Simulation summary

AM05 predicts that NaAg3HfS4 (P-43m) has a computed band-gap energy of 1.43 eV.
DFT-r2SCAN gives Zr6C5 (C2/m) a volume of 14.3 Å^3/atom.
MS1 gives Pd3Au (I4/mmm) (P = 8 GPa) a volume of 14.6 Å^3/atom.
DFT-r2SCAN predicts that Ga2AlBP4 (R3m) (under biaxial strain of -2.25% in the (11-20) plane) has a strain energy per atom of 13.03 meV per atom and a ⟨σ∥⟩ (tension positive) of -5.208 GPa.
In the lab, unstrained GaN (P63mc) shows a volume of 11.52 Å³/atom (diffraction). r2SCAN+D4 gives beta-gallium mononitride (under biaxial strain of +2.4% in the (110) plane) a volume of 11.7 Å^3/atom.
DFT-r2SCAN gives ScPdCoGa (F-43m) (remark: not the ground state) a lowest zone-center optical phonon frequency (negative if imaginary) of 154.0 cm-1.
DFT-HSE06 predicts that Ba2Sc2AsP (Imma) has a volume of 32.9 Å^3/atom.
PET-MAD-S 1.6+D3(BJ) (machine-learned potential) predicts that Zn4S2SeTe (Pm) ([100] axis strained uniaxially by -0.8%) has a strain energy per atom of 0.476 meV per atom and a stress along the uniaxial loading direction (positive for tension) of -0.858 GPa.
DFT-HSE06 gives TiSe (P-6m2) (on the lattice of TiS) a lowest zone-center optical phonon frequency (negative if imaginary) of 365.9 cm-1.
DFT-PBEsol gives Hf2Sn (Cmmm) an elastic Debye temperature θD of 250.8 K.
PET-OMat-S (machine-learned potential) gives Au5In (C2/m) a formation energy from the elements of -0.09 eV per atom.
DFT-r2SCAN predicts that CaCu (Cmcm) has a lowest zone-center optical phonon frequency (negative if imaginary) of 122.0 cm-1.
SCAN+rVV10 gives 3R graphite (carbon) (under biaxial strain of -2.4% in the (0001) plane) a strain energy per atom of 43.98 meV per atom and a ⟨σ∥⟩ (tension positive) of -35.24 GPa.
Stillinger-Weber (force field) gives HgZn3S3Te (R3m) a volume of 23.0 Å^3/atom.
DFT-r2SCAN predicts that LaSeO3H (P2_1/m) has a volume of 19.4 Å^3/atom.
DFT-r2SCAN gives YNi4In (F-43m) a volume of 14.2 Å^3/atom.
DFT-r2SCAN gives V3CrW2 (Amm2) a mean bond length at the Cr site for 8-fold coordination of 2.596 Å.
r2SCANh+SOC gives In4GaP3Sb2 (R3m) a volume of 28.0 Å^3/atom.
r2SCAN+D3(BJ) gives stannite copper cadmium tin sulphide a formation energy from the elements of -0.58 eV per atom.
PET-OMat-S (machine-learned potential) predicts that CaBeSbH (P3m1) has a lowest zone-center optical phonon frequency (negative if imaginary) of 147.2 cm-1.
WC predicts that Cs2SiCl6 (Fm-3m) has a computed direct gap Eg,dir of 3.334 eV.
As measured, PtTe (R-3m) has a highest zone-centre phonon of 185.1 cm⁻¹ (film, Raman). HSE06+D3(BJ) gives PtTe (R-3m) (remark: without LO-TO splitting) a highest phonon wavenumber at q = 0 (without LO–TO splitting) of 198 cm-1.
DFT-PBEsol gives KGeP (R3m) (remark: without LO-TO splitting) a highest phonon wavenumber at q = 0 (without LO–TO splitting) of 353 cm-1.
DFT-HSE06 predicts that Al2Te3Se2 (Cm) has a computed band-gap energy of 1.69 eV.